DFT results

WC predicts that MgGeH6 (R-3) (remark: doubtful: the gap is so narrow that the bands may be crossed or inverted) has a computed Eg^dir of 0.385 eV.
rSCAN gives YLuAl2O6 (P4/mmm) a computed Eg^dir of 3.763 eV.
r²SCAN+D3(BJ) predicts that ReMoVSe5Te (Cm) has a computed Eg^dir of 0.935 eV.
HSE06 gives GaAl2B2P5 (R3m) a computed Eg^dir of 1.739 eV and a median of the optical transition energies of 5.971 eV.
HSE06 predicts that ScAuSnS3 (Cmcm) (using the YAuSnS3 cell parameters) has a computed Eg^dir of 1.675 eV.
M11 predicts that La3Y2GaO9 (P3m1) has a computed Eg^dir of 8.262 eV.
r²SCAN gives K2HfHF5 (Amm2) (at p = 16 GPa) a computed Eg^dir of 6.302 eV.
HSE06+D3(BJ) gives Ga5Al3Se5S3 (P3m1) (at p = 1.5 GPa) a computed Eg^dir of 2.338 eV.
WC predicts that Cd3HfSe2Br6 (P2_1/c) (using the Hg3HfSe2Br6 cell parameters) has a computed Eg^dir of 2.360 eV.
PBEsol gives Cs2TlAlCl6 (Fm-3m) (+1.5% biaxial strain in the (111) plane) a computed Eg^dir of 3.996 eV.
HSE06+D3(BJ) predicts that InGaS3 (Cmc21) (-1.2% biaxial strain in the (010) plane) has a computed Eg^dir of 3.147 eV. In the lab, unstrained InGaS3 (P61) shows a band gap of 2.73 eV (imaging spectroscopic ellipsometry).
B3LYP gives Be3Hg5S7Se (P3m1) a computed Eg^dir of 0.537 eV.
HSE06 predicts that Pb3MgS4 (P4/mmm) (+2% biaxial strain in the (001) plane) has a computed Eg^dir of 0.894 eV, a harmonic average of the effective mass of holes over crystal directions of 0.154 m_e, a ΔE vs. the undeformed cell of 8.123 meV per atom and a mean in-plane stress σ∥ (positive = tensile) of 2.551 GPa.
HSE06 gives K2CaBr4 (I4/mmm) a computed Eg^dir of 5.273 eV and a harmonic average of the effective mass of holes over crystal directions of 1.858 m_e.
evGW0@r²SCAN gives Bi2GeN2O2 (P-3m1) a computed Eg^dir of 1.975 eV and a median of the optical transition energies of 5.371 eV.
RS-DDH predicts that NaCdI3 (R-3) (+2% biaxial strain parallel to (0001), zero out-of-plane strain) has a computed Eg^dir of 3.784 eV.
evGW@r²SCAN predicts that monoclinic zirconium dioxide (shear strain of +3% between the [010] and [100] directions) has a computed Eg^dir of 5.917 eV. When unstrained ZrO2 (monoclinic, P21/c) is measured, the smallest direct gap is 5.3 eV (electron energy loss spectroscopy).
HSE06 gives ScTlSe2O8 (P-3m1) a computed Eg^dir of 5.930 eV.
HISS+SOC predicts that ScTaS4 (P2/m) (+0.8% biaxial strain in the (100) plane) has a computed Eg^dir of 1.248 eV.
HSE06+D3(BJ) predicts that lanthanum bromide (LaBr3) (Cmcm) (using the NdBr3 cell parameters) has a computed Eg^dir of 3.850 eV. In the lab, unstrained LaBr3 (P63/m) shows a band gap of 5.9 eV.
PBEsol gives Ba2CuAg3O4 (C2/m) (+2.4% biaxial strain in the (001) plane, other dimensions held) a computed Eg^dir of 1.586 eV.
HSE06 predicts that LaAgW2O8 (I-4) (+1.5% uniaxial strain along [110]) has a computed Eg^dir of 4.742 eV, a ΔE vs. the undeformed cell of 0.704 meV per atom and a uniaxial tensile stress (negative in compression) of 1.174 GPa.
DD-r²SCANH gives fcc argon a computed Eg^dir of 14.45 eV. Measurements on Ar (Fm-3m) find a band gap of 14.16 eV (solid, 4.2 K, exciton absorption series limit).
PBEsol+D3(BJ) predicts that enstatite (magnesium metasilicate) (shear strain of +3% between the [010] and [001] directions) has a computed Eg^dir of 4.704 eV. As measured, unstrained MgSiO3 (enstatite, Pbca) has a band gap of 8.8 eV (300 K, normal-incidence specular reflectance).